{"compound": "SnHf₂N MAX phase", "system": "(202̄3)-oriented surface", "method": "DFT-PBEsol", "surface energy [J/m²]": 1.56}
{"compound": "Rh₁₄Ca₅B₁₀", "space_group": "No. 69", "system": "(113)-oriented surface", "method": "DFT-r2SCAN", "work function [eV]": 3.72}
{"compound": "In₂Co", "space_group": "No. 70", "method": "DFT-r2SCAN", "volume [Å³ per atom]": 18.5, "lab value": "volume 18.46 Å³/atom (diffraction)"}
{"compound": "VHg₁₁Mg₄S₁₆", "space_group": "No. 42", "method": "r²SCAN+rVV10", "energy of formation [eV per atom]": -0.59}
{"compound": "NbTaO₂N₂", "space_group": "No. 12", "method": "DFT-r2SCAN", "density [g/cm³]": 6.84, "energy above competing phases [meV/atom]": 42, "cohesive energy [eV/atom]": 6.96}
{"compound": "InSiTe3", "space_group": "P-31m", "method": "r²SCAN+rVV10", "density [g/cm³]": 5.56, "energy above competing phases [meV/atom]": -39, "cohesive energy [eV/atom]": 3.27}
{"compound": "AlYC", "space_group": "No. 63", "system": "(111)-oriented surface", "method": "r²SCAN+D4", "work function [eV]": 3.55}
{"compound": "CoAl2", "space_group": "Fm-3m", "method": "DFT-r2SCAN", "density [g/cm³]": 4.24, "energy above competing phases [meV/atom]": 251, "cohesive energy [eV/atom]": 4.16, "states at Fermi level [per eV per atom]": 0.63}
{"compound": "InLiSe₂", "space_group": "No. 33", "method": "r²SCAN+rVV10", "theoretical least direct gap [eV]": 2.17, "lab value": "band gap 2.86 eV"}
{"compound": "Ta₃NaO₈", "space_group": "No. 14", "method": "DFT-r2SCAN", "bulk modulus [GPa]": 127}
{"compound": "hibonite (Al₁₂CaO₁₉)", "system": "(101̄1)-oriented surface", "method": "DFT-r2SCAN", "remark": "perhaps lowered by a distortion", "surface energy [J/m²]": 2.37}
{"compound": "TlLu₇Y₈O₃₂", "space_group": "No. 8", "method": "DFT-r2SCAN", "energy of formation [eV per atom]": -3.04}
{"compound": "MgGeAs2", "space_group": "I-42d", "method": "G₀W₀@r²SCAN", "theoretical band gap by G0W0 [eV]": 1.59}
{"compound": "Ni₁₀BaP₆", "space_group": "No. 62", "method": "DFT-r2SCAN", "energy of formation [eV per atom]": -0.68}
{"compound": "GaCdCuS₃", "space_group": "No. 8", "system": "N atom occupying a S lattice site (N_S)", "method": "the study of a defect (r²SCAN, against HSE06's band edges)", "defect's formation energy in mid-gap, under the growth that favours it [eV]": 2.07, "defect's formation energy in mid-gap on its cheapest site, under the growth that favours it [eV]": 1.79}
{"compound": "NbBi₃O₇", "space_group": "No. 20", "method": "DFT-HSE06", "theoretical least direct gap [eV]": 3.16}